First-principles data

ScGdRb2O4 in Pnnm, no. 58 by r²SCAN+U, at the ground state's structure => estimated depth of the Ce³⁺ 5d level below the conduction band edge 0.25 eV
Pb4Mn4W in C2/m, no. 12 by DFT-r2SCAN => average surface energy of the equilibrium crystal shape 0.38 J m-2, Wulff area fraction of the main facet family 39 %, flatness of the Wulff construction 1.05, elongation of the crystal's equilibrium form 2.5, Wadell sphericity of the Wulff polyhedron 0.79, formation energy of a 5 nm nanoparticle 0.345 eV atom⁻¹
MgAg2GeO4 in I-4, no. 82 by the study of doping limits (r²SCAN, against HSE06's band edges) => CBM energy minus n-type Fermi-level pinning energy -0.13 eV, p-type doping limit above the VBM 0.68 eV, lesser of the p-type doping limit above EV and the n-type doping limit below EC -0.13 eV
Bi4Sr9O3 in I4mm, no. 107 by G0W0 with spin-orbit coupling => calculated Eg 1.09 eV
NiY3Te2 in C2/m, no. 12 by DFT-r2SCAN => formation energy -1.12 eV atom⁻¹
CaMnO3 in R-3c by r²SCAN+U => formation energy -2.53 eV atom⁻¹ [lab value: CaMnO3 (Pnma): formation enthalpy -1238 kJ/mol, or -2.566 eV/atom (powder)]
VO5As in Cc, no. 9, (111) facet by r²SCAN+rVV10 (remark: may be polar) => surface formation energy 0.80 J m-2
Ni2Al2Si in P-3m1 by DFT-r2SCAN => modulus of rigidity 104 GPa, elastic modulus 258 GPa
WZr2Sc6C8 in P-31m, no. 162 by DFT-r2SCAN => formation energy -0.64 eV atom⁻¹
AlPa2TaN6 in P21/c by DFT-r2SCAN => mean atomic volume 11.8 Å3/atom
Sc5Te4Se4 in P2/m, no. 10 by r²SCAN+rVV10 => mean atomic volume 27.4 Å3/atom
TlBO2 in R-3c, no. 167 by r²SCAN+rVV10 => formation energy -1.94 eV atom⁻¹
AlMg2CuSe4 in I-42m, no. 121 by DFT-PBEsol => mean atomic volume 23.6 Å3/atom
Bi2Mn2Ba in I4/mmm, no. 139 by r²SCAN+rVV10 => mean atomic volume 29.3 Å3/atom
CoSn-type TlPt, (10-12) facet by DFT-r2SCAN => work function 4.23 eV
CuAt in F-43m by r²SCAN+rVV10 => mean atomic volume 29.7 Å3/atom
PtMo5Ge2 in I4/mcm, no. 140 by DFT-r2SCAN => D_calc 11.09 g cm⁻³, atomisation energy per atom 5.31 eV atom⁻¹, density of states at the Fermi level 0.56 per eV per atom
Fe4MoGe4 in I4/m, no. 87 by DFT-r2SCAN => K0 76 GPa
Sn2HfO6 in Pmma, no. 51 by DFT-r2SCAN => formation energy -2.50 eV atom⁻¹
Hf3ZrO8 in P-42m by DFT-r2SCAN (remark: without LO-TO splitting) => highest Γ-point phonon frequency 730 1/cm
La3Pd4Zn7 in C2/m, (001) surface by DFT-r2SCAN => r2SCAN molecular adsorption energy of CH4 -0.18 eV
Pt9Y2La in R-3m, no. 166 by RPA on RPBE's orbitals, for r²SCAN's lowest face => surface formation energy calculated within the random-phase approximation (RPA) 1.93 J m-2
TiZnSiO5 in Cc, no. 9 by DD-r²SCANH with spin-orbit coupling => calculated Eg 5.08 eV
WTi7C8 in Fm-3m, no. 225 by DFT-r2SCAN => K0 281 GPa
ScTaC in F-43m by DFT-r2SCAN => mean atomic volume 15.3 Å3/atom
Al4Ni3O9 in Cm, no. 8 by DFT-r2SCAN => largest local moment 1.62 Bohr magnetons, magnetization 0.00 T, magnetic energy difference ΔE = E_other − EFM (lowest-energy other order) -88 meV per magnetic atom
Sb7Te in R3m, no. 160 by r²SCAN+rVV10 => formation energy 0.02 eV atom⁻¹
Mo2HfMnZn2Ba6O18 in Immm, no. 71 by DFT-r2SCAN => modulus of rigidity 68 GPa, elastic modulus 177 GPa
CdSHCl in P63mc, no. 186 by r²SCAN+rVV10 => mean atomic volume 20.1 Å3/atom
Co2Fe3 in R-3m, no. 166 by DFT-r2SCAN => average vacancy-set energy 2.13 eV
TaSnGaO6 in P42nm, no. 102 by DFT-r2SCAN => formation energy -2.38 eV atom⁻¹
Cu4Ni15Fe in P4/n, no. 85, (001) facet by RPBE (remark: on (001), nearest to Cu and Fe) => DFT-RPBE CO2 dissociation barrier starting from the gas-phase molecule 1.02 eV, transition-state energy ETS for dissociative adsorption of CO2 with the RPBE functional 1.02 eV, final-state energy EFS for CO2 dissociation (adjacent fragments, RPBE) 0.40 eV